DFT results

Ba₂ZrSnO₆ (Fm3̄m) (+1.2% shear strain between [001] and [110]) was studied in SevenNet-l3i5 (machine-learned potential), where its E_strained − E_unstrained equals 0.570 meV/atom and its stress in shear equals 1.015 GPa. Within r²SCAN, Cd₄Hg₂S₃Se₃ (P3m1) is found to have a formation enthalpy of -0.6 eV/atom. HgZn₅Se₂Te₄ (P3m1) was studied in Stillinger-Weber (force field), where its elastic stiffness coefficient c44 equals 22.20 GPa, its νH equals 0.325, its longitudinal sound velocity vl (polycrystalline) equals 3.863 km/s, its aggregate shear-wave velocity VS equals 1.967 km/s and its Debye temperature from elastic wave velocities equals 217.9 K. Within GGA-PBEsol, a free-standing 2D crystal of PbGeS₂Se₂ (on the lattice of SnGeS2Se2) is found to have a density of states within about 0.2 eV of the Fermi energy of 0.331 states/eV per atom. Within PET-OMAD-S (machine-learned potential), Mg₂CdZnTe₄ (Cm) is found to have a cell volume per atom of 32 Å³ per atom. Within WC, a sheet of SnGeO2 (+2.4% uniaxial strain along a shortest lattice vector, other dimensions held) is found to have a valence band maximum below the vacuum level of 5.3 eV. Zn₂PI (P3m1) was studied in PBE+D3(BJ), where its cell volume per atom equals 25 Å³ per atom. A sheet of VSnS4 (-1% biaxial strain in its plane) was studied in GGA-PBEsol, where its average nearest-neighbour interatomic distance equals 2.389 Å, its out-of-plane distance between the outermost atoms equals 2.898 Å, its shortest bond length from V to its first coordination sphere equals 2.349 Å and its longest V–neighbour distance in the first coordination sphere equals 2.374 Å. 1T-hafnium(IV) telluride was studied in r²SCAN+D3(BJ), where its density of states within about 0.2 eV of the Fermi energy equals 0.161 states/eV per atom, its average vF equals 3.652 10⁵ m/s, its Hill-averaged shear modulus GH equals 20.55 GPa, its Hill-averaged Young's modulus equals 48.90 GPa, its elastic stiffness coefficient c11 equals 81.65 GPa and its elastic stiffness coefficient c12 equals 14.91 GPa. MnZn₃ (R3̄m) was studied in GGA-PBEsol (remark: not the ground state; doubtful: it includes the strain energy of another functional's geometry), where its relative energy E_rel (reference: P63/mmc structure) equals 107.8 meV/atom. h-MgO (P63/mmc) (at 16 GPa) was studied in SevenNet-0 (machine-learned potential), where its lowest ω_opt(Γ) (< 0 if imaginary) equals 285.9 cm⁻¹. Within GGA-PBE, rutile WO2 (P42/mnm) is found to have a cell volume per atom of 11 Å³ per atom. In experiments on WO2 (P21/c), the volume is 11.09 Å³/atom (diffraction). Pb₃SnSe₄ (P4/mmm) was studied in GGA-PBEsol, where its cell volume per atom equals 28 Å³ per atom. HfZrNbN3 (I4mm) was studied in GGA-PBE, where its cell parameter a equals 3.192 Å, its length of lattice vector c equals 13.62 Å, its density ρ equals 9.679 g/cc, its average nearest-neighbour interatomic distance equals 2.215 Å, its shortest bond length from N to its first coordination sphere equals 2.156 Å and its longest N–neighbour distance in the first coordination sphere equals 2.383 Å. CdSnO₂ (I4mm) was studied in LDA+U, where its calculated smallest direct gap equals 0.843 eV. BiSb₃S₃Te₃ (R3m) (-3% uniaxial strain along [100]) was studied in PBE+D3(BJ), where its calculated smallest direct gap equals 0.320 eV. Within DFT-LDA, PbSrZr₂O₆ (P4/mmm) is found to have a relative energy E_rel (reference: Cmmm structure) of 41.14 meV/atom. orthorhombic CaTiO3 (Pnma) (+1% uniaxial strain along [001], other dimensions held) was studied in GGA-PBEsol, where its average nearest-neighbour interatomic distance equals 2.029 Å, its shortest bond length from Ca to its first coordination sphere equals 2.335 Å and its longest Ca–neighbour distance in the first coordination sphere equals 2.671 Å. B2AlAs3 (Imm2) was studied in r²SCAN, where its calculated smallest direct gap equals 1.168 eV. Be (P63/mmc) was studied in PET-MAD-S 1.6 (machine-learned potential), where its cell volume per atom equals 8 Å³ per atom. Experiment gives it a volume of 8.11 Å³/atom (diffraction). SiGe (Pm) was studied in DFT-LDA, where its formation enthalpy equals 0.0 eV/atom. Within optB88-vdW, β-disodium disulfide (at 6 GPa) is found to have an electron effective mass of 0.52 m_0. Ti₃O (P312) (-1% biaxial strain in the (0001) plane) was studied in GFN1-xTB (tight binding), where its density of states within about 0.4 eV of the Fermi energy equals 2.566 states/eV per atom. Within GGA-PBE, MgZnO₂ (P3m1) (+2% biaxial strain in the (0001) plane) is found to have a static relative permittivity of 8. Within PET-MAD-S 1.6 (machine-learned potential), Si₃P₄ (I4̄3d) is found to have a cell volume per atom of 19 Å³ per atom. Within PBE+U, Gd₃RuIr (P6₃/m) is found to have a calculated Eg sampled on the k-grid (possibly larger than the full-zone gap, set to 0 when less than 0.1 eV) of 0.00 eV. In3Ga3P4Sb2 (P3m1) was studied in PET-OMat-S (machine-learned potential), where its formation enthalpy equals -0.2 eV/atom. Within DFT-LDA, TaC (tantalum(IV) carbide) (R3m) is found to have a density of states within about 0.2 eV of the Fermi energy of 0.449 states/eV per atom. Within PET-OMat-S (machine-learned potential), SrCuNiAs₂ (I4̄m2) (+2.25% biaxial strain in the (110) plane) is found to have an E_strained − E_unstrained of 5.352 meV/atom and an avg. in-plane stress (+ = tension) of 1.959 GPa. Within MACE-MPA-0 (machine-learned potential), Sr3SiS (P3m1) is found to have a cell volume per atom of 36 Å³ per atom. Within MACE-MPA-0 (machine-learned potential), RbBe₂BO₃F₂ (R32) is found to have a cell volume per atom of 13 Å³ per atom. As measured, it has a volume of 12.53 Å³/atom (293 K, diffraction). Within GGA-PBEsol, NaBiTi₂O₆ (BNT) (P4mm) is found to have a bulk modulus B of 81 GPa.